Calculated properties

| compound | symmetry | system | method | remark | result | experiment |
|---|---|---|---|---|---|---|
| ordered LiCl₀.₇₅Br₀.₂₅ | #12 | -1.2% biaxial strain in the (010) plane | r²SCAN | doubtful | orientationally averaged effective hole mass (harmonic average) 1.116 m_0 | - |
| 4H-gallium monoselenide | - | - | PBE+D3(BJ) | - | orientationally averaged effective hole mass (harmonic average) 0.209 m_0 | GaSe (P63mc): hole mass = 1.33 m_e (film, 2 layers, in the basal plane, room-temperature ARPES) |
| CdI₂ (cadmium diiodide) | - | atomically thin sheet, -2% biaxial strain in its plane | r²SCAN | doubtful | orientationally averaged effective hole mass (harmonic average) 0.716 m_0 | - |
| ordered AlTa₀.₅Nb₀.₅O₄ | #8 | - | PBE | - | orientationally averaged effective hole mass (harmonic average) 2.815 m_0 | - |
| PbMgO₂ | #99 | - | rev-vdW-DF2 | doubtful | orientationally averaged effective hole mass (harmonic average) 1.232 m_0 | - |
| ordered PbZr₀.₅Ti₀.₅O₃ | #25 | started as Pmm2 | PBEsol | doubtful | orientationally averaged effective hole mass (harmonic average) 0.516 m_0 | - |
| Sb2SSeI2 | - | sheet, +3% biaxial strain in its plane | PBE+D3 | doubtful | orientationally averaged effective hole mass (harmonic average) 3.653 m_0 | - |
| Hf3ZrO8 | Pmm2 | +1.6% biaxial strain in the (100) plane | PBEsol | doubtful | orientationally averaged effective hole mass (harmonic average) 1.191 m_0 | - |
| HfZrSiGeTe8 | - | sheet, +2% uniaxial strain along a shortest lattice vector, other dimensions held | PBE | - | orientationally averaged effective hole mass (harmonic average) 0.384 m_0; total energy per atom referenced to zero strain 2.887 meV atom⁻¹; uniaxial stress (tension positive) 1.230 N/m | - |
| La₂NAs | #156 | - | LDA | - | orientationally averaged effective hole mass (harmonic average) 0.786 m_0 | - |
| K₃AgCr₂O₈ | #164 | - | PBE | doubtful | orientationally averaged effective hole mass (harmonic average) 5.284 m_0 | - |
| SrPbTi2O6 | P4mm | - | PBE+U | doubtful | orientationally averaged effective hole mass (harmonic average) 1.488 m_0 | - |